PBE+D3 run on beta-Si₃N₄, Bi substituting for Si, substituted fraction x = 1/12 (remark: doubtful: it includes the strain energy of another functional's geometry) finished: substitution energy E_sub = 8.04 eV
DFT-PBE run on Sb₃Al₃P₂As₄ (Cm, no. 8) finished: volume = 25.0 Å³/atom
LAK run on Al₄Se₃S (P3m1, no. 156), Fe substituting for Al (site 2 of 4), substituted fraction x = 1/16 (remark: doubtful) finished: total magnetic moment per cell = 5 Bohr magnetons
PBE+rVV10L run on Co-Fe compound CoFe (Cmmm, no. 65), (100)-oriented surface, 8.4 Å thick finished: magnetic moment per atom = 2.21 μB per atom
PW91 run on B20 RuSi finished: calculated bandgap energy = 0.22 eV; vs experiment: band gap = 0.31 eV (activated resistivity)
DFT-PBE run on WTe₂ (tungsten telluride), 2D sheet finished: electron affinity (EA) = 3.60 eV
DFT-HSE06 run on PtS₂ (platinum sulfide) (P3̄m1, no. 164), 2D sheet, 1 ML finished: calculated lowest direct band-gap energy E_dir = 2.835 eV
DFT-r2SCAN run on Hf₂Zr₃N₅ (hafnium zirconium nitride) (C2/m, no. 12) finished: average DOS within approximately ±0.4 eV of the Fermi level = 0.319 states/eV per atom
DFT (LDA) run on α-AlLiO₂, Na substituting for Li, substituted fraction x = 1/16 finished: a-axis length = 2.785 Å, lattice parameter c = 14.11 Å, avg. dopant–NN distance (6 neighbors) = 2.144 Å, volumetric strain based on volume per atom = 1.480 %
PET-OMAD-S (machine-learned potential) run on Hf₂CN (Pmmn, no. 59), (010)-oriented surface, 6.9 Å thick finished: surface energy σ = 1.76 J m⁻²
DFT-r2SCAN run on NbWSe4 (P-6m2), neutral Nb-on-W antisite, 24-atom cell (remark: doubtful) finished: average DOS within approximately ±0.4 eV of the Fermi level = 0.504 states/eV per atom
DFT-PBEsol run on 1T-PtTe₂, neutral vacant Te site, calculated in a cell of 27 atoms (remark: doubtful) finished: average DOS within approximately ±0.4 eV of the Fermi level = 0.422 states/eV per atom
vdW-DF-C09 run on Ge3SiC (R3m), Al substituting for Si (site 1 of 2), 1 in 8 (remark: doubtful) finished: total magnetic moment per cell = 0.298 Bohr magnetons, maximum atom-resolved spin moment = 0.036 Bohr magnetons
DFT-r2SCAN run on La2FeAlO6 (R-3) (remark: not the ground state) finished: magnetic moment per atom = 0.50 μB per atom
DFT (LDA) run on MgH4ZnO4, neutral O vacancy (2-fold site) in a sheet, 20-atom cell finished: calculated largest gap near EF = 3.133 eV, calculated energy gap between occupied and unoccupied states = 3.133 eV
DFT-PBE run on Ag2Se (P212121), (001) surface, 15.4 Å film finished: average distance from each atom to its closest neighbor = 2.653 Å, film thickness t from the outermost nuclear positions = 14.80 Å, smallest interatomic separation = 2.539 Å